First-principles data

Sn3SSe2 (space group P-3m1), (10-10) surface, 7.2 Å film by DFT (LDA) => IP 5.24 eV
Mg3Sc (space group Pm-3m) by DFT-PBEsol => cell parameter a 4.480 angstrom
HfZr2N3 (space group Immm) by DFT-PBEsol => average volume per atom 11.6 Å^3/atom
hexagonal diamond Sn (space group P63/mmc), (0001) surface, 15.1 Å film, hydrogen-capped by DFT-r2SCAN => surface energy referenced to the bulk and molecular H2 0.400 J m-2
ordered Cd0.25Hg0.75Te (space group P-43m) by SevenNet-l3i5+D3(BJ) (machine-learned potential) => formation energy -0.17 eV/atom
rock-salt RbCl (space group Fm-3m), (001) slab, 13.1 Å thin film by DFT-HSE06 => calculated lowest direct band-gap energy E_dir 5.992 eV [measured: bulk RbCl (rocksalt, Fm-3m): band gap = 8.2 eV (80 K, direct, Γ15(3/2)-Γ1 interband threshold, optical absorption)]
wurtzite MgTe, neutral lithium in an interstitial position, 36-atom supercell by SCAN (remark: doubtful: the moment doesn't fit the electron count, so bands are partly filled on this k-mesh) => calculated maximum gap around the Fermi energy 2.642 eV, calculated E_LUMO − E_HOMO 0.000 eV [measured: undoped MgTe (β, wurtzite, P63mc): band gap = 3.49 eV (direct)]
Ta2Nb3N5 (space group P-6m2), neutral N vacancy (site 3 of 3), 40-atom cell, from the pure elements by DFT-PBE => formation energy 4.35 eV
Ta4WC5 (space group Immm), (010) slab, 8.8 Å thin film by PET-OMat-S (machine-learned potential) => surface energy per unit area 1.02 J m-2
2H-MoS2, neutral molybdenum vacancy, 24-atom supercell by DFT (LDA) (remark: doubtful: the moment doesn't fit the electron count, so bands are partly filled on this k-mesh) => net magnetic moment of the simulation cell (spin only) 1.548 μB, maximum local spin moment 0.204 μB
Zn4Pb3GeO8, isolated sheet by MACE-MPA-0 (machine-learned potential) => formation energy -1.18 eV/atom
In3NP2 (space group P3m1), (11-20) slab, 3.9 Å thin film by DFT-PBEsol => EA 3.85 eV
Hf2ZrTaSi8 (space group C222) by RPBE (remark: doubtful: it includes the strain energy of another functional's geometry) => formation energy -0.48 eV/atom
ordered Mg0.5Zn0.5Te (space group Pmn21), (100) slab, 8.9 Å thin film by PW91 => IP 5.60 eV
1T-HfSe2 by HSE06@PBE => calculated band gap E_g 1.03 eV [measured: band gap = 1.13 eV]
TiO2 (space group P3121), (10-11) surface, 3.9 Å film by DFT-HSE06 => EA 4.25 eV [measured: TiO2 (phase not stated): electron affinity = 4.2 eV (approximate, solar cell photoanode)]
rucklidgeite (PbBi2Te4), isolated sheet, 2 layers thick by LAK => calculated lowest direct band-gap energy E_dir 1.066 eV
Mo3InTe3 (space group P63/m), (0001) surface, 11.5 Å film by DFT-PBE => surface energy per unit area 0.74 J m-2
RbTlCl3 (space group Fm-3m) by DFT-PBEsol => average volume per atom 33.2 Å^3/atom
Bi2Sb2Se3STe2 (space group Pm), sheet, 1 layer by PBE+D4 => calculated band gap E_g 1.01 eV
SnSiO4 (space group P21) by SevenNet-0+D3(BJ) (machine-learned potential) (remark: doubtful: it relaxed to a cell whose proportions differ from the given one's by over 8%) => arithmetic mean of the Voigt and Reuss shear moduli 21.90 GPa, Young's modulus (Voigt–Reuss–Hill average) 51.33 GPa, maximum zone-centre vibrational frequency of the computational cell 1061 cm⁻¹, Poisson's ratio from the Hill-averaged bulk and shear moduli 0.172, polycrystalline longitudinal sound velocity 3.695 km/s, polycrystalline transverse sound velocity 2.326 km/s
hexagonal TaB2 by DFT-PBEsol => average volume per atom 9.0 Å^3/atom [measured: volume = 8.90 Å³/atom (diffraction)]
Pd2PtNi12 (space group C2/m) by DFT (LDA) => total magnetic moment per atom 0.57 μ_B/atom
SnO2, (001) film, about 8 Å thick, with Se for the outermost O by DFT-PBE => EA 5.23 eV